First-principles data

| compound | space group | system | method | remark | result | measured |
|---|---|---|---|---|---|---|
| ordered Zr$_{0.5}$Ti$_{0.5}$Se$_{2}$ | P$\bar{4}$m2 | - | PBE | - | density 5.496 g/cm³; average distance from each atom to its closest neighbor 2.639 Å; cell parameter a 4.559 Å; unit cell dimension c 6.615 Å; mean Se-site bond distance (CN = 2) 2.639 Å | - |
| vacancy-ordered double perovskite rubidium hexachlorostannate | - | - | SevenNet-0 (machine-learned potential) | - | volume 31.9 Å3/atom | volume = 28.94 Å³/atom (diffraction) |
| tetragonal perovskite potassium niobium oxide | - | -1% axial strain in the [100] direction | PBEsol | - | unit cell dimension c 4.081 Å; density 4.691 g/cm³; average distance from each atom to its closest neighbor 2.088 Å; shortest K nearest-neighbour distance 2.762 Å; distance from K to its farthest first-shell neighbor 2.936 Å; mean transverse strain ε$_{trans}$ 0.317 % | unstrained KNbO3 (Amm2): density = 4.59 g/cm³ (298 K); unstrained KNbO3 (tetragonal perovskite, P4mm): a = 4.002, c = 4.064 Å |
| ordered Al$_{0.5}$Sc$_{0.25}$In$_{0.25}$N | I$\bar{4}$m2 | - | PBE | - | volume 10.6 Å3/atom | - |
| ordered In$_{0.5}$Sc$_{0.25}$Al$_{0.25}$N | I$\bar{4}$ | - | PBEsol | - | average electron effective mass 0.32 m_0 | - |
| 2H-gallium(III) arsenide | - | - | PBEsol | - | volume 22.6 Å3/atom | GaAs (F-43m): volume = 22.59 Å³/atom (diffraction) |
| LaNdH6 | R-3m | -1% uniaxial strain along [11-20] | PBE | doubtful | density of states within about 0.2 eV of the Fermi energy 0.173 states/eV per atom; electron spin polarization in an energy window around E$_{F}$ 85.87 % | - |
| tetragonal HfO6RuSr2 | P4/mmm | - | PBEsol | - | density of states within about 0.2 eV of the Fermi energy 0.440 states/eV per atom | - |